{"formula": "Ag₂GeSTe₂", "sg": "Cmc2₁, #36", "xc": "PET-OMat-S (machine-learned potential)", "volume per atom [Å³/atom]": 28.7}
{"formula": "ordered In₀.₅Ga₀.₅P", "sg": "P3m1, #156", "case": "(1+1) SL", "xc": "HSE06", "volume per atom [Å³/atom]": 22.9}
{"formula": "YScTa2Ir4Sb4", "sg": "Pm", "case": "1 + 1 superlattice", "xc": "PBEsol", "volume per atom [Å³/atom]": 20.5}
{"formula": "Cr₂P", "sg": "Fm3̄m, #225", "xc": "LDA", "remark": "doubtful", "volume per atom [Å³/atom]": 12.5, "lab value": "Cr2P (Imm2): volume 12.10 Å³/atom (diffraction)"}
{"formula": "CaLaGa₄", "sg": "F4̄3m, #216", "xc": "r2SCAN", "volume per atom [Å³/atom]": 21.0}
{"formula": "NaAgCdSeS", "sg": "P3m1, #156", "case": "(3+3) SL", "xc": "HSE06", "volume per atom [Å³/atom]": 23.3}
{"formula": "Cs₂Zn₂AsP", "sg": "P6̄m2, #187", "case": "(1+1) SL", "xc": "r2SCAN", "volume per atom [Å³/atom]": 29.5}
{"formula": "ordered Ti₀.₇₅Hf₀.₂₅", "sg": "P6₃/mmc, #194", "xc": "PBEsol", "volume per atom [Å³/atom]": 17.9}
{"formula": "NiGe2", "sg": "Pnnm", "xc": "r2SCAN", "volume per atom [Å³/atom]": 15.3}
{"formula": "Cu₅Au₅Sn₂", "sg": "P2₁, #4", "case": "(2+2) SL", "xc": "r2SCAN", "volume per atom [Å³/atom]": 16.0}
{"formula": "ordered Si₀.₅Ge₀.₅S₂", "sg": "P3̄m1, #164", "case": "(2+2) SL", "xc": "r2SCAN+D3(BJ)", "volume per atom [Å³/atom]": 18.9}
{"formula": "LiYbAg₂Sb₂", "sg": "P3̄m1, #164", "xc": "PBEsol", "volume per atom [Å³/atom]": 21.3}
{"formula": "ordered In₀.₅Ga₀.₅As", "sg": "P3m1, #156", "case": "(2+2) SL", "xc": "PBEsol", "volume per atom [Å³/atom]": 25.5}
{"formula": "SrPt3C", "sg": "P4mm", "xc": "PET-OMAD-S (machine-learned potential)", "volume per atom [Å³/atom]": 15.8}
{"formula": "V₆GaIr", "sg": "Pm3̄, #200", "case": "(1+1) SL", "xc": "r2SCAN", "volume per atom [Å³/atom]": 13.5}
{"formula": "CuBS2", "sg": "I-42d", "xc": "HSE06", "volume per atom [Å³/atom]": 14.1}
{"formula": "CdI2-type HfTe₂", "xc": "LDA", "volume per atom [Å³/atom]": 27.4}
{"formula": "In₄SbAs₂P", "sg": "Pm, #6", "case": "(2+2) SL", "xc": "r2SCAN", "volume per atom [Å³/atom]": 29.4}
{"formula": "NaYbSe2", "sg": "P63/mmc", "xc": "PBEsol", "volume per atom [Å³/atom]": 24.5, "lab value": "NaYbSe2 (R-3m): volume 24.67 Å³/atom (298 K, diffraction)"}
{"formula": "D03 Fe₃Ge", "xc": "PBEsol", "volume per atom [Å³/atom]": 11.2, "lab value": "Fe3Ge (P63/mmc): volume 12.21 Å³/atom (diffraction)"}
{"formula": "ordered Si₀.₅Ge₀.₅O₂", "sg": "P222₁, #17", "case": "(4+4) SL", "xc": "r2SCAN", "volume per atom [Å³/atom]": 15.4}
{"formula": "AgCuAlGaSe2Te2", "sg": "P2", "case": "2 + 2 superlattice", "xc": "PET-OMat-S+D3(BJ) (machine-learned potential)", "volume per atom [Å³/atom]": 25.6}
{"formula": "Pb2Si5Ge5", "sg": "Pm", "case": "1 + 1 superlattice", "xc": "PBEsol", "volume per atom [Å³/atom]": 24.0}
{"formula": "HfNi₄Ag", "sg": "F4̄3m, #216", "xc": "HSE06", "volume per atom [Å³/atom]": 12.9}